Simulation summary

greenockite (CdS)
functional: PBEsol
remark: without LO-TO splitting
highest zone-center phonon frequency: 296 cm⁻¹
lab value: CdS (F-43m): highest zone-centre phonon 246 cm⁻¹ (film, 4.1 nm, 100 K, in situ resonant Raman)

SnReSe4 (space group P2/m, no. 10), under 0.5 GPa
functional: PBEsol
net magnetic moment: 0.0 μB per atom